First-principles data

Calculations on Pb₄CdTeSe₄ in I4/m with hybrid DFT (HSE06) (remark: doubtful: it includes the strain energy of another functional's geometry) yield an energy of formation of -0.56 eV per atom.
Calculations on HfZr₂SiO₈ in P4̄2m with hybrid DFT (HSE06) (remark: doubtful: it includes the strain energy of another functional's geometry) yield an energy of formation of -3.46 eV per atom.
With r2SCAN+D3(BJ), we obtain for LiAgSO₄ in I4̄ an energy of formation of -1.52 eV per atom.
With PET-OMat-S+D3(BJ) (machine-learned potential), we obtain for 2H-WSe₂ an energy of formation of -0.56 eV per atom. When it is measured, the formation enthalpy is -190.2 kJ/mol (298.15 K, third-law evaluation of vapour pressures at 1173-1423 K, uncertainty 10 kJ/mol, Knudsen effusion).
With DFT (r2SCAN), we obtain for TaNb₂Ag₆In₃ in Cmmm an energy of formation of 0.18 eV per atom.
With DFT (LDA), we obtain for alpha-cristobalite-like CO₂ an energy of formation of -1.22 eV per atom.
Calculations on Au₂In₂S₃Se in C2 with MS0 (remark: doubtful: it includes the strain energy of another functional's geometry) yield an energy of formation of -0.32 eV per atom.
Calculations on Hf2TiGeO8 in Cmmm with DFT-PBEsol yield an energy of formation of -2.99 eV per atom.
Calculations on Sr6Sb2AsBr3 in C2/m with r2SCAN+D3(BJ) (remark: doubtful: it includes the strain energy of another functional's geometry) yield an energy of formation of -1.84 eV per atom.
With DFT-PBEsol, we obtain for CaNbNO₂ in P4mm an energy of formation of -2.33 eV per atom.
With DFT (LDA), we obtain for V₂CAl in R3̄m an energy of formation of -0.49 eV per atom. Experiment gives V2CAl (P63/mmc) a formation enthalpy of -188.3 kJ/mol (298 K, from measured equilibrium temperature).
With optB88-vdW, we obtain for AsP₅ in Cm an energy of formation of 0.03 eV per atom.